Experiment gives CrO3 (Ama2) a volume of 14.71 Å³/atom (diffraction).
Task: estimate the r2SCAN+rVV10 result for rhombohedral CrO3 [R3, No. 146].
Answer: atomic volume 15.3 Å³ per atom

Task: estimate the r2SCAN+U result for orthorhombic Cs2Co2O5 [Cmcm, No. 63].
Answer: atomic volume 22.1 Å³ per atom

Q: What does r²SCAN give for cubic Sr2AlRhO6 [Fm-3m, No. 225]?
A: The atomic volume is 11.3 Å³ per atom.

Task: estimate the r²SCAN result for Ti2Nb2As3 [I213].
Answer: atomic volume 16.8 Å³ per atom

Task: estimate the PBE result for triclinic CuBrCl5 [P-1, No. 2].
Answer: atomic volume 37.1 Å³ per atom

Task: estimate the r²SCAN result for tetragonal KMgFe4As4 [P4/mmm, No. 123].
Answer: atomic volume 19.1 Å³ per atom

In experiments on PdO (P42/mmc), the volume is 12.23 Å³/atom (diffraction).
Task: estimate the r²SCAN result for palladinite (PdO).
Answer: atomic volume 12.5 Å³ per atom

Task: estimate the r2SCAN+U result for monoclinic Ac2CuTiO6 [P2_1/c, No. 14].
Answer: atomic volume 12.8 Å³ per atom

Q: What does r²SCAN give for cubic RbNbF6 [Fm-3m, No. 225]?
A: The atomic volume is 26.3 Å³ per atom.

Task: estimate the r2SCAN+rVV10 result for orthorhombic NaBeF3 [Pbcm, No. 57].
Answer: atomic volume 10.2 Å³ per atom

Q: What does r²SCAN give for orthorhombic Cu2HfZrSe4 [Fmm2, No. 42]?
A: The atomic volume is 24.0 Å³ per atom.

Task: estimate the r²SCAN result for trigonal Cs2H17 [P3, No. 143].
Answer: atomic volume 15.0 Å³ per atom

Task: estimate the r²SCAN result for TlPb2CmTe4 [I4/mmm].
Answer: atomic volume 35.0 Å³ per atom

Experiment gives TlSe (I4/mcm) a volume of 28.02 Å³/atom (diffraction).
Task: estimate the r2SCAN+rVV10 result for TlSe [P63/mmc].
Answer: atomic volume 26.8 Å³ per atom

Q: What does r²SCAN give for cubic CeMgF6 [Fm-3m, No. 225]?
A: The atomic volume is 17.8 Å³ per atom.

Experimentally, EuMnO3 (Pnma) has a volume of 11.67 Å³/atom (diffraction).
Q: What does PBE give for perovskite EuMnO3?
A: The atomic volume is 11.4 Å³ per atom.

In experiments on Na2WO4 (Fd-3m), the volume is 13.59 Å³/atom (298 K, diffraction).
Task: estimate the PBE result for orthorhombic Na2WO4 [Fddd, No. 70].
Answer: atomic volume 16.0 Å³ per atom

Task: estimate the r2SCAN+U result for hexagonal BaCoSiO4 [P6_3, No. 173].
Answer: atomic volume 15.1 Å³ per atom

Q: What does r2SCAN+rVV10 give for orthorhombic Cs3Sr2MgBi3 [Cmme, No. 67]?
A: The atomic volume is 45.2 Å³ per atom.

Q: What does HSE06 give for cubic RbK2AlF6 [Fm-3m, No. 225]?
A: The atomic volume is 17.3 Å³ per atom.

Q: What does r²SCAN give for Na2AgCoF6 [P21/c]?
A: The atomic volume is 12.4 Å³ per atom.

Q: What does r2SCAN+rVV10 give for hexagonal NaSrBi [P-62m, No. 189]?
A: The atomic volume is 33.0 Å³ per atom.

Q: What does r²SCAN give for tetragonal La2AgO4 [I4/mmm, No. 139]?
A: The atomic volume is 15.3 Å³ per atom.

Q: What does PBE give for CsB6 [Pm-3m]?
A: The atomic volume is 11.8 Å³ per atom.